Cr3AlB4 (space group Pmmm) by r2SCAN => atomic volume 8.7 Å3/atom; vs measured: volume = 8.83 Å³/atom (diffraction)
Ba2Pt2H (space group Pmmn) by r2SCAN => atomic volume 26.8 Å3/atom
chalcopyrite NaPN2, ion: Na, by: vacancy, directions: 3 by r2SCAN (on a learned potential's structures, which DFT didn't relax again where its forces were small, with any size correction from that potential's own relaxations) => 3D percolation barrier for vacancy-mediated Na migration 0.39 eV
HO–Si(NH)–O–Si–CH3 dimer configuration under an applied strain of +1.5% by PBE => ionisation energy 3.86 eV
MgO: MgO with 2 B and 1 H added, and 3 Mg removed, in charge state −2, structure 2013ef by our DFT code (PBEsol) => energy change from the start -3.05 eV
Si: the Si(001) surface with 1 Cl and 2 Ge added, structure 57fbac by our DFT code (PBEsol) => energy change from the start -1.44 eV
Na17CaDy7Cl40 (space group P1) by r2SCAN+rVV10 (remark: 4f levels left out) => computed band gap 5.05 eV
GaAs:Be ([Be] = 10^17.6 cm⁻³, growth temperature 600 °C, anion share 0.5) by our DFT code (r2SCAN) (remark: in holes, at the solubility limit) => log10 of the doping limit in cm⁻³ 20.37
ZnTe, doped with 10^17.9 cm⁻³ P, grown at 650 °C with anion share 0.3 by our DFT code (r2SCAN) (remark: an upper limit) => log10 of the number of compensating elementary charges per cm³ 12
ZnTe–CdTe alloy (20% CdTe) doped with P to 10^19.33 cm⁻³ and grown at 800 °C, anion share 0.65 and a hydrogen partial pressure of 10^0 bar by VASP (PBEsol with hybrid band edges) => log₁₀ of the hole density in cm⁻³ 19.31, acceptor energy level 0.0457 eV, log10 of the number of compensating elementary charges per cm³ 17.14, dopant chemical potential relative to saturation 0.420 eV
BaSrPt (space group F-43m) by r2SCAN => atomic volume 35.7 Å3/atom
RbGeBr3 (space group Pna21) by HSE06 => computed band gap 2.52 eV; vs measured: RbGeBr3 (perovskite): band gap = 2.74 eV